## GeSn2ZnO4 [Imm2], at 3 GPa
r²SCAN+rVV10 results
mh* (harmonic average over directions): 0.699 m₀

## LiNbMoO6 [R3, No. 146]
PBEsol results
calculated minimum vertical band gap: 2.541 eV

## Ni3Sn4 [C2/m, No. 12]
PBE results
DOS within ~0.2 eV of EF: 0.441 states/eV per atom

## Zn3STe2 [P3m1, No. 156]
PBEsol results
lattice constant a: 4.135 Å
cell parameter along the c axis: 10.11 Å
volumetric mass density: 5.360 g/cm³
mean nearest-neighbour (NN) spacing: 2.472 Å

## Fe2Co3Ni3 [P4mm, No. 99], +1.5% biaxial strain in the (001) plane
EAM (force field) results
V/N: 11 Å^3/atom

## TiSSe, nanosheet
PBEsol results
remark: doubtful
CBM depth below vacuum: 5.8 eV

## hcp platinum [P63/mmc, No. 194]
CHGNet 0.3.0 (machine-learned potential) results
structural energy difference ΔE relative to the fcc phase: 4.28 meV/atom

## LiLaAg2 [P4/mmm, No. 123]
PBE results
lowest zone-center optical phonon frequency (negative if imaginary): -39.01 cm⁻¹

## NbRu3O8 [Cmmm], -4.5% uniaxial strain along [100], other dimensions held
GFN1-xTB (tight binding) results
energy relative to the unstrained structure: 21.31 meV/atom
uniaxial stress (tension positive): -16.15 GPa

## HfZrO4 (HZO) [Pc, No. 7], -1% uniaxial strain along [100]
PBE results
V/N: 12 Å^3/atom

## Hf2SnGeO8 [Cmm2, No. 35]
rSCAN results
electron band mass: 0.48 m₀

## GeVCSn [P3m1, No. 156]
LDA results
ΔEf: 0.4 eV per atom

## VSSe [P-6m2]
LDA results
calculated energy gap: 0.0 eV

## TlGaF4 [I-4m2, No. 119]
LDA results
ΔEf: -2.4 eV per atom

## CaCu5-type SrCu5 [P6/mmm], +3% biaxial strain in the (0001) plane
AM05 results
DOS within ~0.2 eV of EF: 0.448 states/eV per atom
energy relative to the unstrained structure: 10.51 meV/atom
average in-plane stress (σxx + σyy)/2 (tensile > 0): 3.436 GPa

## rock-salt lithium bromide, at 3 GPa
GW (G₀W₀@PBE) results
calculated energy gap: 7.6 eV
expt.: LiBr (Fm-3m) at ambient pressure: band gap = 7.6 eV

## Ge2Bi2Se2Te3 [Cm, No. 8]
optB88-vdW results
remark: doubtful: it includes the strain energy of another functional's geometry
ΔEf: -0.2 eV per atom

## IrPtCu [P3m1, No. 156]
r²SCAN results
DOS within ~0.2 eV of EF: 1.240 states/eV per atom
⟨vF⟩: 3.489 10⁵ m/s

## Ba2LaAu3O7 [Pmmm, No. 47]
r²SCAN results
V/N: 16 Å^3/atom

## SiP2O7 [P63/m], +2% biaxial strain in the (0001) plane
PBEsol results
energy relative to the unstrained structure: 3.354 meV/atom
average in-plane stress (σxx + σyy)/2 (tensile > 0): 2.745 GPa

## SnGe7Si2 [R3m], +0.75% biaxial strain in the (0001) plane
PBE results
lattice strain perpendicular to the (0001) planes: -0.303 %

## Sn3SiO8 [Immm]
r²SCAN results
ΔEf: -2.1 eV per atom

## WNb2VO8 [Pmmm]
PBE results
magnetic moment: 0.2 μB/atom

## Hf2VMoN4 [P4mm, No. 99]
PBE results
remark: not the ground state
ΔEf: -1.1 eV per atom

## ZrTa2WN4 [Cmmm, No. 65], at 3 GPa
WC results
DOS within ~0.2 eV of EF: 0.419 states/eV per atom

## SiF4, sheet
PBE results
mean nearest-neighbour (NN) spacing: 1.689 Å
thickness between the outermost atoms: 3.217 Å
lattice constant a: 3.619 Å
average distance from the Si site to its 6 nearest neighbors: 1.742 Å

## Ge5Si3 [P3m1, No. 156]
PBE0 results
remark: doubtful: the step to a band edge, which was taken from another method's bands, may not hold here
calculated energy gap: 1.5 eV

## ZnCdSSe [Pm, No. 6], -2% uniaxial strain along [010]
PBE results
V/N: 25 Å^3/atom

## WS2 (tungsten disulfide) [P63/mmc, No. 194], +1% biaxial strain in the (0001) plane
GFN1-xTB (tight binding) results
V/N: 17 Å^3/atom
expt.: unstrained WS2 (P63/mmc): volume = 17.68 Å³/atom (diffraction)

## ScIn2Al3N6 [P31m, No. 157]
PBEsol results
electron band mass: 0.30 m₀

## B2 cobalt aluminide [Pm-3m, No. 221], +0.5% biaxial strain in the (110) plane
PBEsol results
DOS within ~0.2 eV of EF: 0.457 states/eV per atom
⟨vF⟩: 3.056 10⁵ m/s

## B4Ge [R-3m]
PBEsol results
calculated energy gap: 0.0 eV